We ran DFT (PBE) on orthorhombic Ta3VO10 (space group Amm2) (+1.5% (100) biaxial strain) and found that its longest distance from V to its first shell of neighbours is 1.991 Å and its strain normal to the (100) plane is -0.117 %. We ran HSE06 hybrid DFT on cinnabar-type HgTe (+0.5% (0001) biaxial strain) and found that its calculated band gap is 1.2 eV. In the lab, unstrained HgTe (F-43m) shows a band gap of 0 eV (a semimetal, at an unstated temperature).